compound & symmetry & experimental value & method & result \\
\hline
WSiC$_2$ & No. 160 & - & PBEsol & orientationally averaged ρλ figure of merit 15.49 10⁻¹⁶ Ω m²; resistivity–mean free path product in the basal plane 13.21 10⁻¹⁶ Ω m²; ρλ product along [001] 23.66 10⁻¹⁶ Ω m²; ν$_{VRH}$ 0.289; longitudinal sound speed in the polycrystalline material 6.740 km/s; v$_t$ (polycrystal) 3.674 km/s \\
Al$_2$CuIr & No. 123 & - & PBEsol & orientationally averaged ρλ figure of merit 9.630 10⁻¹⁶ Ω m²; resistivity–mean free path product in the basal plane 8.366 10⁻¹⁶ Ω m²; ρλ product along [001] 13.80 10⁻¹⁶ Ω m²; ν$_{VRH}$ 0.388; longitudinal sound speed in the polycrystalline material 5.046 km/s; v$_t$ (polycrystal) 2.162 km/s \\
ZrAgCuAl & P4mm & - & PBEsol & orientationally averaged ρλ figure of merit 10.25 10⁻¹⁶ Ω m²; resistivity–mean free path product in the basal plane 10.79 10⁻¹⁶ Ω m²; ρλ product along [001] 9.315 10⁻¹⁶ Ω m²; ν$_{VRH}$ 0.346; longitudinal sound speed in the polycrystalline material 4.917 km/s; v$_t$ (polycrystal) 2.383 km/s \\
RuMoNb$_2$ & No. 123 & - & r²SCAN & orientationally averaged ρλ figure of merit 15.23 10⁻¹⁶ Ω m²; resistivity–mean free path product in the basal plane 15.07 10⁻¹⁶ Ω m²; ρλ product along [001] 15.54 10⁻¹⁶ Ω m²; ν$_{VRH}$ 0.318; longitudinal sound speed in the polycrystalline material 6.143 km/s; v$_t$ (polycrystal) 3.173 km/s \\
Co$_2$RhTa & No. 123 & - & PBEsol & orientationally averaged ρλ figure of merit 9.757 10⁻¹⁶ Ω m²; resistivity–mean free path product in the basal plane 10.01 10⁻¹⁶ Ω m²; ρλ product along [001] 9.296 10⁻¹⁶ Ω m²; ν$_{VRH}$ 0.266; longitudinal sound speed in the polycrystalline material 6.028 km/s; v$_t$ (polycrystal) 3.404 km/s \\
Cu$_2$InSb & No. 187 & - & r²SCAN & orientationally averaged ρλ figure of merit 12.04 10⁻¹⁶ Ω m²; resistivity–mean free path product in the basal plane 10.85 10⁻¹⁶ Ω m²; ρλ product along [001] 15.45 10⁻¹⁶ Ω m²; ν$_{VRH}$ 0.317; longitudinal sound speed in the polycrystalline material 4.116 km/s; v$_t$ (polycrystal) 2.131 km/s \\
AlNiRuTi & No. 99 & - & PBEsol & orientationally averaged ρλ figure of merit 16.84 10⁻¹⁶ Ω m²; resistivity–mean free path product in the basal plane 11.97 10⁻¹⁶ Ω m²; ρλ product along [001] 91.04 10⁻¹⁶ Ω m²; ν$_{VRH}$ 0.290; longitudinal sound speed in the polycrystalline material 6.663 km/s; v$_t$ (polycrystal) 3.622 km/s \\
Al & - & product of resistivity and mean free path = 7.6 10⁻¹⁶ Ω m² (single crystal, by Fuchs' model, residual resistivity against thickness) & PBEsol & orientationally averaged ρλ figure of merit 5.111 10⁻¹⁶ Ω m² \\
AgAl$_3$ & No. 123 & - & PBEsol & orientationally averaged ρλ figure of merit 7.485 10⁻¹⁶ Ω m²; resistivity–mean free path product in the basal plane 6.593 10⁻¹⁶ Ω m²; ρλ product along [001] 10.26 10⁻¹⁶ Ω m²; ν$_{VRH}$ 0.300; longitudinal sound speed in the polycrystalline material 5.587 km/s; v$_t$ (polycrystal) 2.987 km/s \\
NbTaC & No. 156 & - & PBEsol & orientationally averaged ρλ figure of merit 27.09 10⁻¹⁶ Ω m²; resistivity–mean free path product in the basal plane 28.50 10⁻¹⁶ Ω m²; ρλ product along [001] 24.64 10⁻¹⁶ Ω m²; ν$_{VRH}$ 0.288; longitudinal sound speed in the polycrystalline material 6.041 km/s; v$_t$ (polycrystal) 3.299 km/s \\
Ta$_2$Nb & No. 164 & - & PBEsol & orientationally averaged ρλ figure of merit 5.426 10⁻¹⁶ Ω m²; resistivity–mean free path product in the basal plane 5.535 10⁻¹⁶ Ω m²; ρλ product along [001] 5.219 10⁻¹⁶ Ω m²; ν$_{VRH}$ 0.359; longitudinal sound speed in the polycrystalline material 4.441 km/s; v$_t$ (polycrystal) 2.081 km/s \\
CuRhRuTa & No. 99 & - & PBEsol & orientationally averaged ρλ figure of merit 15.20 10⁻¹⁶ Ω m²; resistivity–mean free path product in the basal plane 12.97 10⁻¹⁶ Ω m²; ρλ product along [001] 23.16 10⁻¹⁶ Ω m²; ν$_{VRH}$ 0.328; longitudinal sound speed in the polycrystalline material 5.384 km/s; v$_t$ (polycrystal) 2.725 km/s \\